Calculated properties

| compound | space group | system | method | remark | result | experimental value |
|---|---|---|---|---|---|---|
| alpha-sodium manganese dioxide | - | - | r²SCAN | not the ground state | largest spin moment on one atom 3.708 μB | ordered moment = 2.92 μB (for Mn, neutron powder diffraction) |
| tetragonal La₂FeScO₆ | P4/mmm | - | MS2 | - | net magnetic moment 0.10 μB per atom | - |
| orthorhombic ordered Ba₀.₅Sr₀.₅RuO₃ | Imm2 | - | TPSS | - | net magnetic moment 0.40 μB per atom | - |
| trigonal In₂AlAs₃ | P3m1 | -1% [11̄00] uniaxial strain | PBEsol | - | energy relative to the unstrained cell 0.747 meV/atom; uniaxial stress, positive in tension -0.818 GPa | - |
| rhombohedral ordered AlP₀.₂₅As₀.₅Sb₀.₂₅ | R3m | +0.5% [0001] uniaxial strain | r²SCAN | - | volume 23.9 Å³ per atom | - |
| cubic strontium fluoride | Fm3̄m | under biaxial strain of -2% in the (110) plane | LDA | without LO-TO splitting | highest zone-center phonon frequency 320 cm⁻¹ | unstrained SrF2 (fluorite, Fm-3m): highest zone-centre phonon = 383 cm⁻¹ (300 K) |
| tetragonal RuVO₄ | P4̄2₁m | - | PBE | - | density of states within about 0.4 eV of the Fermi level 0.461 states/eV per atom | - |
| orthorhombic TiSO₅ | Pnma | under biaxial strain of -1.6% in the (100) plane | PBE | - | lattice constant a 11.32 Å; lattice constant b 5.219 Å; lattice constant c 6.543 Å; density 2.747 g/cm³; mean distance to the nearest neighbour 1.564 Å; shortest distance from S to its first shell of neighbours 1.468 Å | TiSO5 (Pnma): a = 10.953, b = 5.152, c = 6.426 Å (298 K, diffraction, on the paper's own axes); unstrained TiSO5 (orthorhombic, Pmn21): density = 2.96 g/cm³ |